{"formula": "antifluorite Mg2Ge", "sg": "Fm-3m", "case": "(110) surface, 11.2 Å thick film", "xc": "HSE06", "remark": "doubtful: it includes the strain energy of another functional's geometry", "surface energy [J m-2]": 0.84}
{"formula": "BaZnP2O7", "sg": "P-1", "case": "Rb substituting for Ba, 1 in 4", "xc": "r2SCAN", "substitutional energy [eV]": 5.74}
{"formula": "ramsdellite TiO2", "sg": "Pnma", "case": "Ce substituting for Ti, 1 in 8", "xc": "PBEsol", "substitutional energy [eV]": 0.32}
{"formula": "Al3BNP3", "sg": "P1", "xc": "r2SCAN", "lattice parameter a [angstrom]": 3.502, "cell length b [angstrom]": 6.096, "c [angstrom]": 6.173, "crystal density [g/cm³]": 2.647, "mean nearest-neighbor separation [angstrom]": 1.986, "average distance from P to its 3 nearest neighbors [angstrom]": 2.217}
{"formula": "LiLa2FeO6", "sg": "R-3", "case": "Re substituting for Fe, 1 in 4", "xc": "DD-r²SCANH", "remark": "not the ground state; doubtful", "calculated largest energy gap near the Fermi level [eV]": 1.075, "calculated electronic gap between occupied and empty levels [eV]": 1.075}
{"formula": "Fe2Pd3Ni7", "sg": "Cmmm", "xc": "PET-OMat-S (machine-learned potential)", "formation energy [eV/atom]": -0.02}
{"formula": "LaMn2SiN", "sg": "Cmcm", "case": "(100) surface, 7.6 Å thick film", "xc": "PBEsol", "remark": "not the ground state", "magnetic moment [μB per atom]": 0.69}
{"formula": "CsClF", "sg": "I4/mmm", "case": "(110) surface, 6.0 Å thick film", "xc": "SOGGA", "VBM depth below vacuum [eV]": 5.80}
{"formula": "Ba3LaRu2O9", "sg": "P63/mmc", "case": "neutral native Ru interstitial (Ru_i), calculated in a cell of 30 atoms", "xc": "r2SCAN", "net μ_spin per cell [μ_B]": 6, "largest single-site spin moment (m_max) [μ_B]": 0.954}
{"formula": "Rb2PuCl6", "sg": "P-3m1", "case": "(10-10) surface, 18.8 Å thick film", "xc": "HSE06", "calculated band gap [eV]": 2.72}
{"formula": "Sb3Se4", "sg": "R-3m", "xc": "r²SCAN+D3(BJ)", "near-Fermi-level density of states (DOS, window half-width ≈ 0.4 eV) [states/eV per atom]": 0.374}
{"formula": "SrMo6S8", "sg": "R-3", "xc": "PBEsol", "mean atomic volume [Å^3/atom]": 18.3, "observed": "volume 18.84 Å³/atom (diffraction)"}
{"formula": "YScInN3", "sg": "C2", "xc": "r²SCAN+rVV10", "calculated largest energy gap near the Fermi level [eV]": 1.894, "calculated electronic gap between occupied and empty levels [eV]": 1.894}
{"formula": "Li4SSe", "sg": "P4/mmm", "case": "N substituting for S, 1 in 4", "xc": "HSE06", "remark": "doubtful: it includes the strain energy of another functional's geometry", "substitutional energy [eV]": 5.00}
{"formula": "Fe3As", "sg": "P63/mmc", "case": "(0001) surface, 8.4 Å thick film", "xc": "HSE06", "remark": "doubtful: it includes the strain energy of another functional's geometry", "surface energy [J m-2]": 1.13}
{"formula": "Ca2Pt2In3Sn", "sg": "Cm", "xc": "PBEsol", "bulk modulus [GPa]": 79}
{"formula": "Co2PtPd", "sg": "P4/nmm", "case": "(100) surface, 5.3 Å film", "xc": "GAM", "vacuum work function [eV]": 4.79}
{"formula": "Nb2NiGe2", "sg": "C2/m", "xc": "PBEsol", "mean atomic volume [Å^3/atom]": 14.9}
{"formula": "Hf2NbPd9", "sg": "P4/mmm", "case": "Mo at the Hf position (Mo_Hf), on 1 of 4 sublattice sites", "xc": "r2SCAN", "lattice parameter a [angstrom]": 3.960, "c [angstrom]": 11.92, "average distance from the impurity site to the 12 nearest atoms [angstrom]": 2.819, "ΔV_atom/V_atom [%]": -0.374}
{"formula": "RuO2", "sg": "C2/m", "xc": "r²SCAN+rVV10", "mean atomic volume [Å^3/atom]": 11.0, "observed": "RuO2 (P42/mnm): volume 10.45 Å³/atom (diffraction)"}
{"formula": "Bi2Sb3GaTe9", "sg": "Cm", "case": "2D form, 2-layer", "xc": "rVV10", "remark": "doubtful", "VBM depth below vacuum [eV]": 5.16}
{"formula": "WO3", "sg": "P4/nmm", "case": "Ir at the W position (Ir_W), on 1 of 8 sublattice sites", "xc": "HSE06", "remark": "doubtful", "calculated largest energy gap near the Fermi level [eV]": 0.702, "observed": "undoped WO3 (monoclinic): band gap 2.6 eV (approximate value)"}
{"formula": "MgCd3STe3", "sg": "R3m", "xc": "HISS", "calculated band gap [eV]": 1.67}
{"formula": "Si5CGe4", "sg": "Cm", "case": "(010) surface, 3.7 Å film", "xc": "r2SCAN", "calculated direct band gap [eV]": 1.201}
{"formula": "Zr4NiZn3", "sg": "P4/mmm", "case": "Cu at the Zn position (Cu_Zn) (site 2 of 2), on 1 of 12 sublattice sites", "xc": "r²SCAN+SOC", "remark": "doubtful: it includes the strain energy of another functional's geometry", "substitutional energy [eV]": 0.37}
{"formula": "Sc5PSe4", "sg": "I4/m", "case": "(100) surface, 17.0 Å thick film", "xc": "PBEsol", "near-Fermi-level density of states (DOS, window half-width ≈ 0.2 eV) [states/eV per atom]": 0.583}
{"formula": "RbIO3", "sg": "Pmn21", "case": "(110) surface, 10.9 Å film", "xc": "HSE06", "VBM depth below vacuum [eV]": 6.51}
{"formula": "ordered BaIn2.5Al1.5", "sg": "P-4m2", "xc": "r2SCAN", "formation energy [eV/atom]": -0.41}
{"formula": "B-Ta2O5", "sg": "C2/c", "case": "Mo substituting for Ta, 12.5% Mo", "xc": "r2SCAN", "calculated largest energy gap near the Fermi level [eV]": 1.930, "calculated electronic gap between occupied and empty levels [eV]": 0.820, "observed": "undoped Ta2O5 (phase not stated): band gap 3.9 eV"}
{"formula": "Mg2Pb2SnS5", "sg": "R3m", "case": "(11-20) surface, 5.9 Å thick film", "xc": "HSE06", "mean nearest-neighbor separation [angstrom]": 2.508, "geometric slab thickness excluding atomic radii [angstrom]": 4.341, "closest atom–atom distance [angstrom]": 2.352}
{"formula": "GeSi2", "sg": "I41/amd", "case": "(100) surface, 7.8-Å-thick slab passivated with hydrogen", "xc": "HSE12s", "E_vac − E_CBM [eV]": 3.18}
{"formula": "rhombohedral La2CoMnO6", "xc": "PBEsol", "remark": "without LO-TO splitting", "top zone-centre optical mode [cm-1]": 613, "observed": "La2CoMnO6 (P21/c): highest zone-centre phonon 642 cm⁻¹ (polycrystal, 295 K, Raman)"}